First-principles data

GeSSe in P3m1, -1.6% biaxial strain in the (0001) plane / PBE+D3(BJ) / volume: 20.3 Å³ per atom
intermetallic LiAg2Al in P4/mmm, no. 123, +1% (001) biaxial strain / BLYP / volume: 17.3 Å³ per atom [measured: unstrained LiAg2Al (Fm-3m): volume = 15.74 Å³/atom (diffraction)]